DFT results

Task: estimate the r2SCAN result for Au2As2P [C2/m].
Answer: calculated direct band gap 0.41 eV

Q: What does HSE06 give for Hg2Cd2ZnTe5 [C2]?
A: The calculated direct band gap is 1.00 eV.

Q: What does HSE06 give for potassium tetraselenotungstate [Pnma]?
A: The calculated direct band gap is 1.82 eV.

Task: estimate the HSE06 result for beta-silver aluminate.
Answer: calculated direct band gap 2.60 eV, density 5.39 g/cm3 and decomposition energy (negative if stable) 43 meV atom⁻¹

Q: What does r2SCANh give for NdBi3O6 [R3] (remark: 4f levels left out)?
A: The calculated direct band gap is 3.66 eV and the calculated fundamental gap including spin–orbit effects is 3.05 eV.

Q: What does r2SCAN0 give for takedaite (calcium orthoborate)?
A: The calculated direct band gap is 7.95 eV, the density is 3.16 g/cm3 and the decomposition energy (negative if stable) is -56 meV atom⁻¹.
Experimentally, it has a density of 3.1 g/cm³.

Task: estimate the r2SCAN result for PbAs2O6 [P-31m].
Answer: calculated direct band gap 3.35 eV

Task: estimate the HSE06 result for Mg2VO3 [I4/mmm].
Answer: calculated direct band gap 3.76 eV

Q: What does HSE06 give for Ca3AlAs3 [Pnma]?
A: The calculated direct band gap is 1.35 eV and the calculated fundamental gap including spin–orbit effects is 1.26 eV.

Task: estimate the HSE06 result for ordered Ga0.5Al0.5N [P3m1].
Answer: calculated direct band gap 4.24 eV, calculated fundamental gap including spin–orbit effects 4.23 eV, density 4.76 g/cm3 and decomposition energy (negative if stable) 8 meV atom⁻¹

Task: estimate the HSE06 result for pseudocubic cadmium indium selenide.
Answer: calculated direct band gap 1.82 eV and calculated fundamental gap including spin–orbit effects 1.69 eV
In experiments on it, the smallest direct gap is 1.72 eV (pseudocubic, 300 K, optical) and the band gap is 1.55 eV (photocurrent spectral response in a photoelectrochemical cell).

Q: What does HSE06+D3 give for BeAu2SiTe4 [I-4]?
A: The calculated direct band gap is 1.26 eV, the density is 7.53 g/cm3 and the decomposition energy (negative if stable) is 53 meV atom⁻¹.

Q: What does HSE06 give for Li2Cr2(PO4)3 [P-1]?
A: The calculated direct band gap is 0.99 eV.

Q: What does HSE06 give for CuIn2AsTe2 [Cm]?
A: The calculated direct band gap is 0.64 eV and the calculated fundamental gap including spin–orbit effects is 0.46 eV.

Q: What does HSE06 give for Pb3Bi2Se6 [R-3m]?
A: The calculated direct band gap is 0.77 eV.

Task: estimate the HSE06 result for orthorhombic calcium hafnate.
Answer: calculated direct band gap 6.15 eV, calculated fundamental gap including spin–orbit effects 6.09 eV, density 6.96 g/cm3 and decomposition energy (negative if stable) -34 meV atom⁻¹

Q: What does HSE06 give for BaBi2O6 [P-31m]?
A: The calculated direct band gap is 2.89 eV.
Experimentally, it has an optical gap of 1.93 eV (diffuse reflectance).

Q: What does HSE06 give for cubic hafnium oxide [Fm-3m]?
A: The calculated direct band gap is 5.43 eV.
Experiment gives HfO2 (phase not stated) a smallest direct gap of 5.9 eV.

Task: estimate the HSE06 result for O3-NaCrO2 [R-3m].
Answer: calculated direct band gap 4.89 eV

Task: estimate the HSEsol result for Pb2TeBr2 [P-3m1].
Answer: calculated direct band gap 2.18 eV, calculated fundamental gap including spin–orbit effects 1.37 eV, density 6.62 g/cm3 and decomposition energy (negative if stable) 29 meV atom⁻¹

Q: What does HSE06 give for Ca2LaCuF8 [I4/mmm]?
A: The calculated direct band gap is 4.02 eV.

Task: estimate the HSE06 result for BaIn2Sb4 [Pnma].
Answer: calculated direct band gap 0.64 eV and calculated fundamental gap including spin–orbit effects 0.48 eV
Experimentally, it has a band gap of 0.1 eV (approximate).

Q: What does HSE06 give for Na2Mg2O3 [P21/c]?
A: The calculated direct band gap is 4.23 eV.

Q: What does HSE06 give for ordered SnTe0.25S0.75 [Pm]?
A: The calculated direct band gap is 1.11 eV.

Q: What does HSE06+D3 give for cesium fluorochromate [Cc]?
A: The calculated direct band gap is 4.60 eV, the density is 3.63 g/cm3 and the decomposition energy (negative if stable) is 68 meV atom⁻¹.

Task: estimate the HSE06 result for Ca2GaGeN [P21/m].
Answer: calculated direct band gap 1.29 eV

Q: What does HSE06 give for Li2HgO2 [I4/mmm]?
A: The calculated direct band gap is 2.34 eV, the calculated fundamental gap including spin–orbit effects is 2.25 eV, the density is 7.01 g/cm3 and the decomposition energy (negative if stable) is 163 meV atom⁻¹.

Q: What does HSE06 give for CsNdCdTe3 [Cmcm] (remark: 4f levels left out)?
A: The calculated direct band gap is 2.26 eV.

Task: estimate the r2SCANh result for lead antimonate [Ima2].
Answer: calculated direct band gap 3.40 eV, density 8.31 g/cm3 and decomposition energy (negative if stable) 5 meV atom⁻¹

Task: estimate the HSE06 result for lanthanum dititanate pyrochlore.
Answer: calculated direct band gap 4.47 eV, calculated fundamental gap including spin–orbit effects 4.45 eV, density 5.75 g/cm3 and decomposition energy (negative if stable) 60 meV atom⁻¹
As measured, La2Ti2O7 (P21) has an optical gap of 4.0 eV. As measured, La2Ti2O7 (monoclinic layered perovskite, P21) has a density of 5.78 g/cm³ (theoretical density from unit cell). As measured, La2Ti2O7 (monoclinic perovskite, P21) has a band gap of 3.8 eV.

Q: What does HSE06 give for Cu2HgSiSe4 [I-42m]?
A: The calculated direct band gap is 0.95 eV.

Q: What does r2SCAN give for cesium bismuthide [P63/mmc] (spin-paired calculation)?
A: The calculated direct band gap is 0.36 eV.